{"formula": "monoclinic Ag3IF3", "sg": "C2/m", "xc": "r2SCAN meta-GGA", "V/N [Å³/atom]": 19.0}
{"formula": "rhombohedral silver cadmium plutonium oxide (Ag2CdPuO6)", "sg": "R-3", "xc": "r2SCAN meta-GGA", "V/N [Å³/atom]": 13.5}
{"formula": "tetragonal magnesium manganese uranium oxide (MgMnUO6)", "sg": "P42nm", "xc": "r2SCAN+U", "V/N [Å³/atom]": 11.4}
{"formula": "monoclinic BaTiO3 (BTO)", "sg": "P21/m", "xc": "r2SCAN meta-GGA", "V/N [Å³/atom]": 19.2, "experiment": "BaTiO3 (R3m): volume = 12.83 Å³/atom (diffraction)"}
{"formula": "RhCuAgZn", "sg": "F-43m", "xc": "r2SCAN meta-GGA", "V/N [Å³/atom]": 13.8}
{"formula": "tetragonal barium silver platinum oxide (Ba2AgPtO6)", "sg": "I4/m", "xc": "r2SCAN meta-GGA", "V/N [Å³/atom]": 14.5}
{"formula": "trigonal manganese aluminum iridium oxide (MnAlIrO6)", "sg": "P-31c", "xc": "r2SCAN+U", "V/N [Å³/atom]": 9.5}
{"formula": "Ca4TiSn3Si4O20", "sg": "P-1", "xc": "r2SCAN meta-GGA", "V/N [Å³/atom]": 12.1}
{"formula": "tetragonal Hf-Mn-Zn compound Hf2MnZn", "sg": "P4/mmm", "xc": "r2SCAN meta-GGA", "V/N [Å³/atom]": 17.8}
{"formula": "monoclinic La-Ir-Sn compound La4IrSn", "sg": "C2/c", "xc": "r2SCAN meta-GGA", "V/N [Å³/atom]": 32.0}
{"formula": "K2NaMoO3F3", "sg": "P42nm", "xc": "r2SCAN meta-GGA", "V/N [Å³/atom]": 14.7}
{"formula": "monoclinic C5H3N3O2", "sg": "P21/c", "xc": "r2SCAN+rVV10", "V/N [Å³/atom]": 10.0, "experiment": "volume = 10.40 Å³/atom (150 K, diffraction)"}
{"formula": "rhombohedral barium platinum aluminum germanide (BaPtAl4Ge2)", "sg": "R-3m", "xc": "r2SCAN meta-GGA", "V/N [Å³/atom]": 21.8}
{"formula": "tetragonal Mg-Ir-Ag compound Mg5IrAg", "sg": "P4/mmm", "xc": "r2SCAN meta-GGA", "V/N [Å³/atom]": 19.6}
{"formula": "tetragonal Hf-Pd-Zn compound Hf2Pd9Zn", "sg": "P4/mmm", "xc": "r2SCAN meta-GGA", "V/N [Å³/atom]": 15.4}
{"formula": "Ba2MgPd4Sb3", "sg": "P-4m2", "xc": "r2SCAN meta-GGA", "V/N [Å³/atom]": 24.0}
{"formula": "orthorhombic indium plutonium bromide (In2Pu2Br7)", "sg": "Cmmm", "xc": "r2SCAN+rVV10", "V/N [Å³/atom]": 33.8}
{"formula": "hexagonal yttrium chromium carbide (YCrC2)", "sg": "P63/mmc", "xc": "r2SCAN meta-GGA", "V/N [Å³/atom]": 12.0}
{"formula": "monoclinic Pa3Cs4Si4O17", "sg": "C2/m", "xc": "r2SCAN meta-GGA", "V/N [Å³/atom]": 18.1}
{"formula": "cubic Mg-Rh-Zn compound MgRh2Zn", "sg": "Fm-3m", "xc": "r2SCAN meta-GGA", "V/N [Å³/atom]": 13.9}
{"formula": "Ca2AgAu3Zn4", "sg": "P-4m2", "xc": "r2SCAN meta-GGA", "V/N [Å³/atom]": 19.9}
{"formula": "tetragonal Zr-Ta-Al compound ZrTa2Al4", "sg": "I4/mmm", "xc": "r2SCAN meta-GGA", "V/N [Å³/atom]": 17.4}
{"formula": "BaCaCoF6", "sg": "P-31c", "xc": "r2SCAN+U", "V/N [Å³/atom]": 17.1}
{"formula": "TlNpVO6", "sg": "C2", "xc": "r2SCAN+U", "V/N [Å³/atom]": 18.3}
{"formula": "LiTl3F6", "sg": "Fm-3m", "xc": "r2SCAN meta-GGA", "V/N [Å³/atom]": 15.3}
{"formula": "MgAg3Al2", "sg": "P63/mmc", "xc": "r2SCAN meta-GGA", "V/N [Å³/atom]": 17.2}
{"formula": "Na4MoO5", "sg": "P-1", "xc": "r2SCAN meta-GGA", "V/N [Å³/atom]": 12.4, "experiment": "volume = 12.72 Å³/atom (diffraction)"}
{"formula": "monoclinic potassium thorium sulfide (K2ThS3)", "sg": "C2/m", "xc": "r2SCAN+rVV10", "V/N [Å³/atom]": 28.6}
{"formula": "trigonal rubidium copper gold chloride (Rb3Cu2AuCl8)", "sg": "P-3m1", "xc": "r2SCAN+rVV10", "V/N [Å³/atom]": 26.9}
{"formula": "orthorhombic cerium iridium copper silicide (Ce3Ir2Cu2Si4)", "sg": "Immm", "xc": "r2SCAN meta-GGA", "V/N [Å³/atom]": 18.6}
{"formula": "orthorhombic Ni-Cu-Al compound Ni2CuAl", "sg": "Cmmm", "xc": "r2SCAN meta-GGA", "V/N [Å³/atom]": 11.3}
{"formula": "rhombohedral Y-Mg-Zr-Ir compound YMgZr2Ir4", "sg": "R-3m", "xc": "r2SCAN meta-GGA", "V/N [Å³/atom]": 17.7}